{"compound": "GaTi₂C MAX phase", "space_group": "P6₃/mmc", "system": "Ga-site Tl, 1-in-8 replacement", "method": "DFT-r2SCAN", "lattice constant a [Å]": 3.079, "lattice constant c [Å]": 13.47, "mean distance from the doped site to its 12 nearest neighbours [Å]": 2.990, "change in volume per atom [%]": 1.573}
{"compound": "RbK2Bi", "space_group": "Fm-3m", "method": "DFT-r2SCAN", "lattice constant a [Å]": 8.688}
{"compound": "cubic InCuPtMg", "space_group": "F4̄3m", "method": "SevenNet-0 (machine-learned potential)", "remark": "without LO-TO splitting", "highest zone-center phonon [cm⁻¹]": 218}
{"compound": "GaScMg", "system": "(110)-cut slab, roughly 9 angstroms thick", "method": "HSE12", "calculated smallest direct gap [eV]": 0.548}
{"compound": "In5N2As2Sb", "space_group": "Cm", "method": "DFT-PBEsol", "density of states within about 0.4 eV of the Fermi level [states/eV per atom]": 0.150}
{"compound": "CmPd₃", "system": "(111)-cut slab, ~7 Å thick, outermost Cm replaced by Zr", "method": "DFT-HSE06", "magnetic moment [μB per atom]": 0.59}
{"compound": "tetragonal ZrO₂", "space_group": "P4₂/nmc", "system": "Zr-site Ag, 6.25% Ag doping", "method": "DFT-HSE06", "calculated widest gap near the Fermi level [eV]": 3.416, "calculated gap between filled and empty levels [eV]": 1.496, "net spin moment of the cell [μB]": 1, "largest spin moment on one atom [μB]": 0.273, "experimental value": "undoped ZrO2 (tetragonal, P42/nmc): band gap 5.8 eV"}
{"compound": "monoclinic H₂CuSe₂O₆", "space_group": "P2₁/c", "system": "Cu-site Cr, 1-in-4 replacement", "method": "DFT-PBEsol", "remark": "not the ground state", "net spin moment of the cell [μB]": 5, "largest spin moment on one atom [μB]": 2.458}
{"compound": "triclinic CuC₂NH₂Br", "space_group": "P1̄", "system": "2D form, 2-layer stack", "method": "DFT-PBEsol", "electron affinity [eV]": 3.65}
{"compound": "CuPt₂", "system": "(0001)-cut slab, thickness of about 13 Å, with substitution of the outermost Pt by Ni", "method": "DFT-HSE06", "remark": "doubtful", "density of states within about 0.2 eV of the Fermi level [states/eV per atom]": 0.433}
{"compound": "triclinic Sc₂Te₃", "space_group": "P1̄", "method": "DFT-r2SCAN", "calculated widest gap near the Fermi level [eV]": 0.480, "calculated gap between filled and empty levels [eV]": 0.480}
{"compound": "tetragonal Ni₈Sb", "space_group": "I4/mmm", "system": "neutral vacancy on the Ni sublattice (next to 11 Ni and 1 Sb), 27-atom supercell, Ni-rich conditions", "method": "DFT-r2SCAN", "formation energy [eV]": 1.40}
{"compound": "orthorhombic Al₆Co₅Ru", "space_group": "Cmmm", "system": "Co-site Ni (site 3 of 3), 10% Ni doping", "method": "DFT-HSE06", "density of states within about 0.4 eV of the Fermi level [states/eV per atom]": 0.154}
{"compound": "tetragonal UNI", "space_group": "P4/nmm", "method": "DFT-r2SCAN", "magnetic moment [μB per atom]": 0.67}
{"compound": "monoclinic Cu₅Sb", "space_group": "C2/m", "method": "DFT-r2SCAN", "shortest distance between two atoms [Å]": 2.487}
{"compound": "rocksalt InAs", "space_group": "Fm3̄m", "system": "In-site Re, 1-in-16 replacement", "method": "PET-OMAD-S (machine-learned potential)", "substitution energy [eV]": 1.11}
{"compound": "alpha-MoO3", "space_group": "Pnma", "system": "V substituting for Mo, 12.5% V", "method": "HISS", "remark": "doubtful", "calculated widest gap near the Fermi level [eV]": 1.018, "net spin moment of the cell [μB]": 1, "largest spin moment on one atom [μB]": 0.732, "experimental value": "undoped MoO3 (Pnma): band gap 2.8 eV (powder, diffuse reflectance)"}
{"compound": "monoclinic In₄Au₅Ni(110) surface", "space_group": "C2/m", "system": "film thickness 11.8 Å", "method": "DFT-r2SCAN", "surface energy [J/m²]": 0.80}
{"compound": "trigonal Zn₂AuY₃(112̄0) surface", "space_group": "P3̄m1", "system": "film thickness 7.5 Å", "method": "DFT-r2SCAN", "mean distance to the nearest neighbour [Å]": 3.001, "distance between the film's outermost nuclei [Å]": 5.083, "shortest distance between two atoms [Å]": 2.868}
{"compound": "orthorhombic Zn₄AuIr₂", "space_group": "Cmmm", "method": "r2SCAN+SOC", "density of states within about 0.4 eV of the Fermi level [states/eV per atom]": 0.306}
{"compound": "tetragonal SnNiRhLaAs", "space_group": "P4/nmm", "method": "vdW-DF-cx", "remark": "doubtful: it includes the strain energy of another functional's geometry", "formation energy [eV per atom]": -0.77}
{"compound": "monoclinic Zn₃Hg₂Se₃Te₂(010) surface", "space_group": "Cm", "system": "film thickness 4.2 Å", "method": "N12-SX", "ionization energy [eV]": 5.75}
{"compound": "Ga2SeS", "system": "sheet", "method": "DFT-HSE06", "ionization energy [eV]": 6.51}
{"compound": "tetragonal Ga₂CuAsTe₂(100) surface", "space_group": "I4̄m2", "system": "film thickness 4.2 Å", "method": "DFT-r2SCAN", "electron affinity [eV]": 3.79}